Calculations on Na₃Au₂ in R-3c, rhombohedral with r2SCAN meta-GGA yield a density ρ of 6.64 g/cm^3, a ΔE vs. competing phases of 5 meV atom⁻¹, a cohesive energy of 2.34 eV/atom and a density of states at the Fermi level of 0.27 per eV per atom.
With r2SCAN+U+rVV10, we obtain for LiMoF₄ in P2₁/c, monoclinic (temperature: 300) a relative weight of four-phonon processes in the scattering of heat-conducting phonons at room temperature (r2SCAN+U Boltzmann transport) of 13.6 % and a mean free path at which the normalized cumulative κph reaches 0.5 at room temperature in r²SCAN+U BTE calculations of 6.1 nm.
With HSE06 hybrid DFT, we obtain for famatinite-type In₀.₂₅Ga₀.₇₅N a theoretical Eg^dir of 2.17 eV, a density ρ of 6.42 g/cm^3 and a ΔE vs. competing phases of 58 meV atom⁻¹. In the lab, In0.25Ga0.75N (alloy, wurtzite, P63mc) shows a band gap of 2.71 eV (film, spectroscopic ellipsometry).
Calculations on Cs4ZnBeSn2Te8 in Cc with r2SCAN+rVV10 yield a cell volume per atom of 39.8 A^3/atom.
With r2SCAN meta-GGA, we obtain for Ag₉Zn₂Si₂ in I-43m, cubic an enthalpy of formation of 0.09 eV/atom.
With Meep, on r2SCAN, we obtain for LaIr3B2 in P6/mmm an image contrast of the mask's dense lines of 97.2 % and a best focus (BF) difference between two pitches on the photomask of 5.5 nm.
Calculations on a (20-1) slab of β-Y₂Si₂O₇ with r2SCAN meta-GGA yield a surface energy γ of 1.24 J/m2.
With HSE06+D3, we obtain for ordered Hg₀.₂Zn₀.₈Te in R3m, rhombohedral a theoretical Eg^dir of 1.46 eV, a density ρ of 6.36 g/cm^3 and a ΔE vs. competing phases of 12 meV atom⁻¹.